Calculated properties

formula & space group & system & theory & volume [A^3/atom] & observed \\
\hline
cubic SrZrO$_3$ & - & - & rigid-ion Morse (force field) & 14.4 & SrZrO3 (Pnma): volume 13.79 Å³/atom (diffraction) \\
Hf4CN3 & I4/mmm & - & PBEsol & 11.5 & - \\
tetragonal CsLaNb$_2$O$_7$ & No. 123 & - & PBE & 16.1 & volume 15.49 Å³/atom (296 K, diffraction) \\
NbVP2 & Imm2 & - & rVV10 & 15.1 & - \\
trigonal MgCdZnO$_3$ & No. 156 & uniaxially strained by -1.5% along [1$\bar{1}$00] & PBE+D3(BJ) & 10.9 & - \\
tetragonal Li$_4$BaN$_2$ & No. 141 & (110)-plane biaxial strain: +1% & PET-OMat-S (machine-learned potential) & 15.4 & - \\
tetragonal ordered SrHf$_{0.5}$Zr$_{0.5}$O$_3$ & No. 123 & under 2.5 GPa pressure & PBEsol & 13.7 & - \\
trigonal ordered In$_{0.5}$Al$_{0.5}$Hf$_{0.5}$Zr$_{1.5}$N & No. 156 & - & PBEsol & 16.4 & - \\
CaIrO3-type Ga$_2$O$_3$ & No. 63 & - & SevenNet-0 (machine-learned potential) & 9.6 & Ga2O3 (C2/m): volume 10.44 Å³/atom (273 K, diffraction) \\
Nb$_2$CAs MAX phase & - & (0001)-plane biaxial strain: -1.5% & MACE-MPA-0 (machine-learned potential) & 14.4 & - \\
TaN & P63mc & - & PBEsol & 12.8 & TaN (P6/mmm): volume 11.28 Å³/atom (diffraction) \\
IrIn & Pm-3m & +1% biaxial strain in the (001) plane & PBE & 17.2 & - \\
Li3TaO4 & Pmn21 & - & PET-OMat-S+D3(BJ) (machine-learned potential) & 11.1 & Li3TaO4 (C2/c): volume 9.43 Å³/atom (293 K, diffraction) \\
SiO2 & P6222 & -0.8% biaxial strain in the (10-10) plane & MACE-MPA-0 (machine-learned potential) & 13.9 & unstrained SiO2 (P6222): volume 13.23 Å³/atom (diffraction) \\
orthorhombic ordered Zr$_{0.5}$Ti$_{0.5}$Si$_2$ & No. 38 & - & PBE & 15.6 & - \\
tetragonal GdOs$_2$As$_2$ & No. 129 & - & PBE+U & 18.3 & - \\